DFT results

Pd4Ga3Ge (#146) by DFT-r2SCAN → shear modulus 59 GPa, Young's modulus 154 GPa
Bi2CoFeO6 (#99) by DFT-r2SCAN → density 7.96 g/cm³, energy above competing phases 34 meV/atom, cohesive energy 4.46 eV/atom
Ti2WPd (Fm-3m) by DFT-r2SCAN (remark: with spin-orbit coupling) → energy above competing phases 84 meV/atom
ThCr2Si2C (P4/mmm), (102) surface by DFT-r2SCAN → surface energy 1.77 J/m2
Ba6PtCu (#148) by DFT-r2SCAN → density 4.36 g/cm³, energy above competing phases 32 meV/atom, cohesive energy 2.99 eV/atom
La3PbO (#221) by DFT-r2SCAN → net moment 0.00 μB/atom
Tl2FeF5 (P4/mmm) by DFT-r2SCAN → density 6.12 g/cm³, energy above competing phases 16 meV/atom
Zr3SnN (#63) by DFT-r2SCAN → bulk modulus 144 GPa
wurtsalt ZnZrN2, element: Zn by r²SCAN, harmonic → lowest optical phonon at Γ (negative if imaginary) by r2SCAN 100 cm⁻¹, highest phonon at Γ without the LO shift by r2SCAN 688 cm⁻¹, lowest phonon among the waves that double the cell (negative if imaginary) by r2SCAN 59 cm⁻¹, most imaginary phonon (negative, or 0 if there is none) by r2SCAN 0 cm⁻¹, top of the phonon spectrum by r2SCAN 735 cm⁻¹, mean phonon frequency by r2SCAN 340 cm⁻¹
YMoO3 (Pnma), (121) surface by DFT-r2SCAN → surface energy 1.57 J/m2
Mn2Fe5Al (R-3m), double counting: fixed, bands: r2scan, kelvin: 600 by r²SCAN+DMFT at 600 K with a fixed double counting, paramagnetic, with an assumed rate for phonons → resistivity at 600 K by DMFT 133 μΩ cm, Seebeck coefficient at 600 K by DMFT 4.4 μV/K
AgScSe2 (#164) by DFT-r2SCAN → theoretical band gap 0.99 eV
NdMnO4 (#141) by Boltzmann equation in r²SCAN+U (remark: without scattering by spins) → ratio of the best direction's lattice thermal conductivity to the worst's at 300 K by the Boltzmann equation in r2SCAN+U 1.36, lattice thermal conductivity in its worst direction at 300 K by the Boltzmann equation in r2SCAN+U 8.46 W/(m K), mean lattice thermal conductivity in r2SCAN+U at 300 K 9.48 W/(m K)
Rb12Au6O (#148), (0001)-oriented surface by r²SCAN+rVV10 → surface energy 0.18 J/m2
T2-molybdenum borosilicide by DFT-r2SCAN → energy of formation -0.42 eV/atom
AgV3O8 (#11) by DFT-r2SCAN → volume 12.4 Å³/atom
Ti3SnO8 (#3) by DFT-r2SCAN (remark: without LO-TO splitting) → top optical phonon 804 cm-1
Sr3CaO4 (Imm2), (001) surface by DFT-r2SCAN → surface energy 0.70 J/m2
chalcopyrite silver aluminium diselenide by DD-r²SCANH with spin-orbit coupling → theoretical band gap 2.72 eV; vs lab value: band gap 2.55 eV
calcium trisulfide (CaS3) (#41), plane: (0 0 1), donors: 10, acceptors: 10, bias: 0.3, permittivity: 9.74 by Kwant, on bands from HSE06 with spin-orbit coupling (remark: with a chosen permittivity of 9.74) → tunnelling current at a reverse bias of 0.3 V 0.4 log₁₀ of A/cm², tunnelling resistance at zero bias 0.8 log₁₀ of Ω cm², peak forward tunnelling current -2.7 log₁₀ of A/cm²
Mg2GaSn (#38) by r²SCAN+rVV10 → volume 22.4 Å³/atom
Ba2Si3 (#63), (010)-oriented surface by DFT-r2SCAN → work function 1.93 eV
Bi3Te2Se (#164) by DFT-r2SCAN → density 7.67 g/cm³, energy above competing phases 2 meV/atom, cohesive energy 2.60 eV/atom, states at Fermi level 0.04 per eV per atom
triclinic cupric tungstate by DFT-HSE06 → highest vibration at Γ, without the longitudinal shift, in HSE06 938 cm⁻¹, strength of the strongest infrared line in HSE06 1232 km/mol per formula unit, strength per volume of all the infrared lines in HSE06 87.54 km/mol per Å³, share of the strongest infrared line in the strength of all, in HSE06 21 %; vs lab value: highest zone-centre phonon 905.9 cm⁻¹ (single crystal, Raman scattering)
potassium hexafluorotantalate(V) (KTaF6) (#132) by DFT-r2SCAN → net moment 0.00 μB/atom
Ba2FeO4 (#14) by DFT-r2SCAN → bulk modulus 66 GPa
BiGa2S4 (#126) by r²SCANh → static permittivity 14.8
Mo2B3 (Cmcm) by r²SCAN, from the Fermi surface → mean plasma frequency 5.68 eV
Tb5BiTe5 (#12) by r²SCAN+rVV10 → volume 31.8 Å³/atom
LiScSi2 (#63) by DFT-r2SCAN → resistivity at 300 K of a square wire 8 nm wide in r2SCAN, with any correction for spin-orbit coupling 44.2 μΩ cm, Drude lifetime of the electrons at 300 K 22.4 fs, phonon-limited resistivity at 77 K by Ziman's formula in r2SCAN, with any correction for spin-orbit coupling 2.93 μΩ cm, plasma energy in r2SCAN 2.77 eV, rise of the phonon-limited resistivity with temperature at 300 K in r2SCAN, with any correction for spin-orbit coupling 0.396 % per K, ratio of the highest to the lowest resistivity by direction in r2SCAN, with any correction for spin-orbit coupling 3.37
stannic sulfide (SnS2) (#122) by AMSET (on r²SCAN's bands) → mobility of electrons in the photodiode 42.0 cm²/(V s), mobility of holes in the photodiode 4.4 cm²/(V s)
Sc2Ni2Cd3 (#65) by r²SCAN with the coupling to phonons → Sommerfeld coefficient γ in r2SCAN, with any correction for spin-orbit coupling 9.56 mJ/(mol K²)